[PBEsol] NbMoN2 (P-6m2, hexagonal): E_form = -0.90 eV per atom
[r2SCAN] LaTaN2O (Fmmm, orthorhombic): computed largest energy gap near the Fermi level = 0.998 eV, computed highest occupied to lowest unoccupied eigenvalue gap = 0.998 eV; vs observed: LaTaN2O (monoclinic perovskite, C2/m): band gap = 1.95 eV (powder, UV-vis diffuse reflectance)
[r2SCAN] InGaS3 (C2/m, monoclinic), (001) surface, 14.0 Å thin film: surface energy σ = 0.76 J/m^2
[SevenNet-l3i5+D3(BJ) (machine-learned potential)] InGa4N5 (I-4, tetragonal), nitrogen-site carbon (CN) (next to 4 Ga), on 1 of 15 sublattice sites: ΔE_sub = 2.71 eV
[PBE] NbC (F-43m), (110) surface, 10.3 Å film: electronic DOS in a window of about ±0.2 eV centered on the Fermi energy = 0.470 states/eV per atom
[r2SCAN] Sn2SiGe3 (Imm2), (100) surface, 8.3 Å film, hydrogen-capped: ionization potential (IP) = 4.54 eV
[PBE+D3(BJ)] WMoS2Se2 (Cm), sheet, 1 layer: hole eff. mass (directional harmonic avg.) = 0.527 m0
[PBEsol+D3(BJ)] Ca3PbI8 (P-3m1, trigonal): E_form = -2.04 eV per atom
[PW91] fcc Ni, (001) surface, 8.7 Å thin film: computed energy gap = 0.00 eV; vs observed: bulk Ni (Fm-3m): band gap = 0 eV (a metal, no gap)
[PBE] CdPbSeTe (R3m, rhombohedral), cadmium-site aluminum (AlCd), doped with 25% aluminum (remark: doubtful: the moment doesn't fit the electron count, so bands are partly filled on this k-mesh): total magnetic moment per cell = 0.514 μ_B, maximum atom-resolved spin moment = 0.069 μ_B
[PBEsol] ScTaGa2As2 (F222, orthorhombic), (110) surface, 8.8 Å thin film: average nearest-neighbor distance = 2.583 Å, height difference between the highest and lowest nuclei in the film = 9.792 Å, smallest interatomic separation = 2.442 Å
[AM05] TiFe3Co2 (Cmmm, orthorhombic), (100) surface, 8.0 Å thin film (remark: doubtful: it includes the strain energy of another functional's geometry): surface energy σ = 2.81 J/m^2